Formula & Space group & Case & Functional & Result & experiment \\
\hline
Cl1 Fe1 O1 & Pmmn & - & r2SCAN+U+rVV10 & bulk modulus 44 GPa & bulk modulus 45 GPa (Cl1 Fe1 O1 type, 6 K, XRD equation of state) \\
Bi1 O3 Sc1 & R3c & - & r2SCAN meta-GGA & lattice thermal conductivity along a at 300 K by the Boltzmann equation in r2SCAN 3.28 W/(m K); lattice thermal conductivity along b at 300 K by the Boltzmann equation in r2SCAN 3.28 W/(m K); lattice thermal conductivity along c at 300 K by the Boltzmann equation in r2SCAN 3.50 W/(m K); free path beyond which half of the heat is carried at 300 K by the Boltzmann equation in r2SCAN 37.6 nm; mean lattice thermal conductivity with one isotope of each element at 300 K by the Boltzmann equation in r2SCAN 3.36 W/(m K); share of the heat-carrying phonons' scattering that is by four-phonon collisions at 300 K by the Boltzmann equation in r2SCAN 18.6 % & - \\
Hg1 Te3 Zn2 & Cc & - & r2SCAN meta-GGA & formation energy -0.44 eV/atom & - \\
Al2 Ga1 N3 & Cm & - & r2SCAN with independent particles and G0W0's gap, at 589 nm & birefringence at 589 nm, if that lies below the direct gap 0.035; refractive index at 589 nm, if that lies below the direct gap 2.06 & - \\
Cd1 Na2 S2 & Ibam & - & HSE06 hybrid DFT & theoretical band gap 2.74 eV & - \\
YSc2S3 & P-3m1 & (10-12) surface & r2SCAN meta-GGA & work function 2.60 eV & - \\
Mo2Ni3P & P63/mmc & - & r2SCAN meta-GGA & formation energy -0.32 eV/atom & - \\
In1 Mg1 N1 O1 & Pca2₁ & - & HSE06 hybrid DFT & theoretical least direct gap 2.02 eV; theoretical band gap with spin-orbit coupling 1.96 eV; density 5.10 g/cm³; energy above competing phases 183 meV/atom & - \\